Computed values

Within DFT (PBEsol), LuScMn4C4 in F222 is found to have a volume of 10.6 Å³/atom.

Ba2 Mn1 O8 P2 in C2/m was studied in DFT (PBEsol), where its volume equals 16.1 Å³/atom. Measurements on Ba2 Mn1 O8 P2 (P21/c) find a volume of 14.89 Å³/atom (diffraction).

ordered Hg0.2Zn0.4Cd0.4S0.2Te0.8 in P1 (P1-ordered, unlike-pair fraction 50%) was studied in Stillinger-Weber (force field), where its volume equals 29.5 Å³/atom.

Co1 Ni4 Si3 Y2 in P-4m2 (ε_[100] = -1%, uniaxial) was studied in r2SCAN meta-GGA, where its volume equals 14.6 Å³/atom.

higher manganese silicide Mn4Si7 was studied in DFT (PBEsol), where its volume equals 11.6 Å³/atom. In the lab, it shows a volume of 12.12 Å³/atom (diffraction).

NbMn2Te6 in C2/m was studied in rVV10, where its volume equals 27.0 Å³/atom.

Co2 Cu2 Ni3 in Cm was studied in r2SCAN meta-GGA, where its volume equals 10.9 Å³/atom.

Within DFT-LDA, Ag1 Mn3 Ti8 in P4/mmm is found to have a volume of 14.2 Å³/atom.

Within DFT (PBEsol), S1 Sb1 Sc1 in P4/nmm (ε_[001] = +4.5%, uniaxial) is found to have a volume of 21.8 Å³/atom.

Within r2SCAN meta-GGA, Mg7S2Se2Te3 in R3m (-1.5% biaxial strain in the (11-20) plane) is found to have a volume of 27.7 Å³/atom.

Within MACE-MPA-0 (machine-learned potential), Cs1 F6 Ir1 in R-3m is found to have a volume of 20.9 Å³/atom.

Within PET-OMAD-S (machine-learned potential), In1 N2 Zr3 in P63/mmc is found to have a volume of 15.2 Å³/atom.

BaSeP2O8 in C2/m (-4.5% biaxial strain in the (001) plane) was studied in MACE-MPA-0 (machine-learned potential), where its volume equals 13.7 Å³/atom.

Within HSE06 hybrid DFT, Co9 Ni1 Ta2 in P4/mmm is found to have a volume of 12.1 Å³/atom.

Within r2SCAN meta-GGA, Pt6 Sn1 Ta1 in P4/mmm is found to have a volume of 16.0 Å³/atom.

Au1 In6 Ni1 Pd4 in I4/mmm was studied in r2SCAN+rVV10, where its volume equals 17.2 Å³/atom.

Within MACE-MPA-0 (machine-learned potential), O8 Sn3 Sr2 in C2/m is found to have a volume of 15.4 Å³/atom.

Cl6 Fe1 Tl1 in R-3 was studied in MS0, where its volume equals 24.3 Å³/atom.

Within DFT (PBEsol), Ba2 Cu3 In9 Sr1 in Fmm2 is found to have a volume of 25.1 Å³/atom.

SrPbMo2O8 in I-4 (+0.8% uniaxial strain along [001]) was studied in OFR2, where its volume equals 14.6 Å³/atom.

As4 Sn3 in P-43m was studied in DFT-LDA, where its volume equals 26.1 Å³/atom.

Within Stillinger-Weber (force field), ordered CdS0.2Se0.2Te0.6 in R3m (+4.5% (0001) biaxial strain) is found to have a volume of 32.5 Å³/atom.

Within DFT (PBEsol), Al5 Rh1 in P-3m1 is found to have a volume of 15.5 Å³/atom.

Within HSE06 hybrid DFT, La4 O1 Tl2 in I4/mmm is found to have a volume of 30.1 Å³/atom.

Au5 Nb1 in Cmmm was studied in r2SCAN meta-GGA, where its volume equals 17.6 Å³/atom.

Within GFN1-xTB (tight binding), ordered InP0.8As0.2 in R-3m is found to have a volume of 19.9 Å³/atom.

Within DFT (PBEsol), LaV2O6 in C2/m is found to have a volume of 15.1 Å³/atom.

O7 Ru2 Sr3 in I4/mmm (-1.6% (001) biaxial strain) was studied in DFT (PBEsol) (remark: doubtful), where its volume equals 12.7 Å³/atom. As measured, unstrained O7 Ru2 Sr3 (I4/mmm) has a volume of 12.96 Å³/atom (diffraction).

Cu1 Nb8 Ni3 in C2/m was studied in HISS+SOC, where its volume equals 15.3 Å³/atom.

Within PET-OMat-S (machine-learned potential), Hf1 Pb1 S3 in R-3c is found to have a volume of 23.6 Å³/atom. When Hf1 Pb1 S3 (Pnma) is measured, the volume is 23.40 Å³/atom (diffraction).

Fe1 O6 Pb2 Ta1 in P4/mmm was studied in mBEEF (remark: not the ground state), where its volume equals 12.9 Å³/atom.

MnRuPt6 in Fm-3m was studied in SevenNet-l3i5 (machine-learned potential), where its volume equals 15.2 Å³/atom.